DFT-HSE06 run on TiSi3C4 (space group P3m1), on the lattice of HfSi3C4 finished: calculated Eg (direct) = 1.804 eV
PBE0@PBE run on MgZnGa₄O₈ (space group F-43m), fixed MgZnIn₄O₈ cell finished: calculated Eg (direct) = 3.747 eV [observed: unstrained Zn0.5Mg0.5Ga2O4 (alloy, spinel, Fd-3m): optical gap 4.75 eV (single crystal, optical absorption)]
mBJ run on diaspore-type ScHO₂ finished: calculated Eg (direct) = 5.762 eV
HSEsol run on TiSi₂C₃ (space group I-4m2), biaxially strained by -2% in the (001) plane finished: calculated Eg (direct) = 1.603 eV
PBE0@PBE run on Ga₂AlAs₃ (space group P3m1) finished: calculated Eg (direct) = 1.876 eV
B3LYP run on Sb₂Sn₂O₇ (space group Fd-3m) finished: calculated Eg (direct) = 3.914 eV
DFT (LDA) run on Al₂TeSe (space group R3m), fixed Ga₂TeSe cell finished: calculated Eg (direct) = 0.890 eV
HSE06@PBE run on chalcopyrite ZnSiP₂, fixed ZnGeP₂ cell finished: calculated Eg (direct) = 2.181 eV [observed: unstrained ZnSiP2 (I-42d): smallest direct gap 2.96 eV (298 K)]
DFT-HSE06 run on WZ AlAs finished: calculated Eg (direct) = 2.428 eV [observed: AlAs (zincblende, F-43m): smallest direct gap 3.14 eV (300 K, transmission)]
DFT-r2SCAN run on SiO₂ (space group P6₂22), [1-100]–[11-20] shear strain: +1.5% finished: calculated Eg (direct) = 6.438 eV [observed: unstrained SiO2 (P42/mnm): optical gap 8.75 eV (single crystal, 290 K, optical absorption threshold)]
vdW-DF2 run on Ba₃ZrTi₂O₉ (space group P4mm), at 10 GPa finished: calculated Eg (direct) = 2.057 eV
HSE06@PBE run on Mg₃Zn₅O₈ (space group Imm2), biaxially strained by +1.5% in the (010) plane finished: calculated Eg (direct) = 3.195 eV
GLLB-SC run on Y₂InGa₃N₆ (space group P31m) finished: calculated Eg (direct) = 2.535 eV
HSE06@PBE run on SnSiO₄ (space group P2), biaxially strained by +2.4% in the (100) plane finished: calculated Eg (direct) = 3.974 eV
WC run on ScSbS₃, 2D sheet finished: calculated Eg (direct) = 1.618 eV
DFT-HSE06 run on MgCdF₄ (space group Cmmm), biaxially strained by -1.5% in the (010) plane finished: calculated Eg (direct) = 6.731 eV
PBE+D3(BJ) run on InGaSe₂ (space group R3m) finished: calculated Eg (direct) = 0.362 eV
LAK run on Sr₂TiZrO₆ (space group P4/mmm) finished: calculated Eg (direct) = 2.747 eV
DFT-HSE06 run on MgGeTi2O6 (space group R3) finished: calculated Eg (direct) = 2.954 eV
B3LYP run on wurtzite AlN (space group P6₃mc) finished: calculated Eg (direct) = 6.245 eV [observed: band gap 6.2 eV (2H, direct)]
DFT-PBEsol run on LaLuO₃ (space group P3m1) finished: calculated Eg (direct) = 3.713 eV [observed: LaLuO3 (Pnma): optical gap 5.6 eV (at an unstated temperature, on a single crystal)]
RPBE run on Zr4Co4BiSb3 (space group P-43m) finished: calculated Eg (direct) = 1.209 eV
DFT-HSE06 run on LiGaSiO₄ (space group C2/m) finished: calculated Eg (direct) = 5.532 eV
HSE06@PBE run on Y₃TlZnP₄ (space group P-43m), uniaxial [111] strain of +1.6% finished: calculated Eg (direct) = 2.433 eV